Mg2STe (P3m1) | PBEsol | cell parameter a: 4.293 Å | c lattice constant: 13.80 Å
GaAl3O6 (R-3) | PBE | cell parameter a: 4.929 Å | c lattice constant: 13.69 Å
Ga1 In1 Se2 (P-6m2, hexagonal), lead dopant on an indium site (PbIn), 12.5% Pb | r²SCAN+D3(BJ) | cell parameter a: 3.896 Å | c lattice constant: 16.63 Å | ⟨d⟩ from the doped site to its 4 NNs: 2.827 Å | ΔV_atom/V_atom: 1.213 %
PbSiO3 (lead metasilicate) (Pm-3m, cubic), nitrogen dopant on an oxygen site (NO), 1 in 24 | PBE | cell parameter a: 3.743 Å | ⟨d⟩ from the doped site to its 2 NNs: 1.877 Å | ΔV_atom/V_atom: 0.005 %
HfTaTe4 (P2/m) | r²SCAN+D3(BJ) | cell parameter a: 6.625 Å | b: 3.815 Å | c lattice constant: 6.798 Å
Hf1 S2 Se2 Zr1 (P-3m1, trigonal), tellurium dopant on a sulfur site (TeS), 1 in 8 | PBE+D3(BJ) | cell parameter a: 3.686 Å | c lattice constant: 12.03 Å | ⟨d⟩ from the doped site to its 3 NNs: 2.873 Å | ΔV_atom/V_atom: 2.814 %
Ge2 N2 O1 (Cmc21, orthorhombic) | PBE | cell parameter a: 9.459 Å | b: 5.850 Å | c lattice constant: 5.193 Å; vs experiment: a = 9.312, b = 5.755, c = 5.105 Å (diffraction, on the paper's own axes)
1T-hafnium disulfide, scandium dopant on a hafnium site (ScHf), under +3% of biaxial strain in the (0001) plane, 1 in 9 | PBE+D3(BJ) | cell parameter a: 3.706 Å | c lattice constant: 5.606 Å | ⟨d⟩ from the doped site to its 6 NNs: 2.590 Å | ΔV_atom/V_atom: -2.147 %
Al1 Ga1 Se4 Zn1 (I-4, tetragonal), cadmium dopant on a gallium site (CdGa), 1 in 5 | r2SCAN | cell parameter a: 5.550 Å | c lattice constant: 11.08 Å | ⟨d⟩ from the doped site to its 4 NNs: 2.618 Å | ΔV_atom/V_atom: 0.659 %
B2 C1 Te1 (P3m1, trigonal) | rev-vdW-DF2 | cell parameter a: 3.098 Å | c lattice constant: 6.166 Å | density: 5.224 g/cm³ | average nearest-neighbor distance: 1.807 Å | average interlayer spacing: 6.165 Å
cubic barium stannate | r2SCAN | cell parameter a: 4.136 Å; vs experiment: a = 4.117 Å (cubic)
Be4 Ni1 Si1 (F-43m, cubic), germanium dopant on a silicon site (GeSi), 1 in 8 | PBEsol | cell parameter a: 5.953 Å | ⟨d⟩ from the doped site to its 16 NNs: 2.536 Å | ΔV_atom/V_atom: 0.955 %
As3 Ga1 In2 (P3m1, trigonal), germanium dopant on an arsenic site (GeAs) (site 4 of 6), 5.56% Ge | PBEsol | cell parameter a: 4.186 Å | c lattice constant: 20.82 Å | ⟨d⟩ from the doped site to its 4 NNs: 2.476 Å | ΔV_atom/V_atom: -0.379 %
Mo1 S2 Se2 W1 (P3m1, trigonal), under -1.5% of biaxial strain in the (0001) plane | PBE+D3(BJ) | cell parameter a: 3.165 Å | c lattice constant: 12.48 Å
silicon-II | PBEsol | cell parameter a: 4.764 Å | c lattice constant: 2.647 Å
Al2 Ga1 In1 N4 (P3m1, trigonal) | PBE | cell parameter a: 3.251 Å | c lattice constant: 10.66 Å | density: 5.012 g/cm³ | average nearest-neighbor distance: 1.944 Å | closest atom–atom distance: 1.881 Å